Computed values

crystal & symmetry & functional & average volume per atom [Å³ per atom] & experimental value \\
\hline
InMgO$_{4}$P & R$\bar{3}$ & r2SCAN+rVV10 & 15 & - \\
Si$_{2}$Th & P6/mmm & r2SCAN & 20 & volume 20.38 Å³/atom (diffraction) \\
Ca$_{3}$Ga$_{2}$Zn$_{2}$ & Immm & r2SCAN & 24 & - \\
CoGa$_{8}$Nb$_{2}$ & P4/mmm & LDA & 15 & - \\
GeSe & Cmc2$_{1}$ & r2SCAN+rVV10 & 24 & GeSe (Pnma): volume 22.91 Å³/atom (diffraction) \\
CGeV$_{3}$ & Cmcm & r2SCAN & 12 & - \\
B$_{4}$BeTi & P6/mmm & r2SCAN & 8 & - \\
Nd$_{3}$Sb$_{5}$Zr & P6$_{3}$/mcm & r2SCAN+rVV10 & 27 & - \\